Calculated properties

Calculations on monoclinic Li2CdGeO4 in C2/m with SevenNet-l3i5 (machine-learned potential) yield an average volume per atom of 10.8 A^3/atom. In experiments on Li2CdGeO4 (Pmn21), the volume is 11.65 Å³/atom (diffraction).
Calculations on Ge2SiN4 in Imma (-3% biaxial strain in the (001) plane, other dimensions held) with PBE (remark: doubtful) yield a strain energy of 32.73 meV per atom.
With PBE, we obtain for tetragonal Ti2PtCo in P4/mmm an E_form of -0.58 eV per atom.
Calculations on orthorhombic ZnSiO3 (zinc metasilicate) in Ibam ((100) biaxial strain, ε = -2%) with PBEsol yield a directionally averaged hole effective mass (harmonic mean) of 4.315 m_e, a strain energy of 2.921 meV per atom and a direction-averaged in-plane stress σip (positive for tension) of -1.420 GPa.
With PET-OMat-S (machine-learned potential), we obtain for cubic ThBi in Pm-3m (in the unit cell of ThSb) (remark: without LO-TO splitting) a highest phonon wavenumber at q = 0 (without LO–TO splitting) of 110 cm^-1.
With PBEsol+SOC, we obtain for a sheet of Sn3S2Se4 (+1.6% biaxial strain in its plane) a calculated electronic band gap of 0.88 eV.
With PBEsol, we obtain for Ga4I7 in R-3m a conduction-band effective mass of 0.29 m_e.
With PET-OMat-S (machine-learned potential), we obtain for CaNdV2O5 in P4/mmm a K0 of 129 GPa.
With PBE, we obtain for Lu2Ni2In in P4/mbm an electronic DOS in a window of about ±0.2 eV centered on the Fermi energy of 0.629 states/eV per atom.
Calculations on a two-dimensional (2D) nanosheet of Ga4Se3S (biaxially strained in plane by +1%) with SCAN yield an EA of 3.77 eV.
With HSE06@PBE, we obtain for monoclinic indium germanate a calculated direct band gap of 3.779 eV. Experimentally, it has a band gap of 4.43 eV.
With PET-OMat-S (machine-learned potential), we obtain for ZnO in F-43m (+3% biaxial strain in the (111) plane, other dimensions held) a strain energy of 19.68 meV per atom and a direction-averaged in-plane stress σip (positive for tension) of 7.968 GPa.
With LDA, we obtain for GaAlBN3 in P3m1 (remark: doubtful: it includes the strain energy of another functional's geometry) an E_form of -0.24 eV per atom.
With PBE, we obtain for hexagonal MnS (manganese sulfide) in P6_3/mmc ([11-20] axis strained uniaxially by -0.8%) a magnetic moment per atom of 0.00 μB per atom.
Calculations on orthorhombic AuGaSTe in Fmmm (in the unit cell of InGaSTe) with r2SCAN yield an electronic DOS in a window of about ±0.2 eV centered on the Fermi energy of 0.967 states/eV per atom.
Calculations on tetragonal CaCr2PAs in I4mm with LDA (remark: doubtful: it includes the strain energy of another functional's geometry) yield an E_form of -0.56 eV per atom.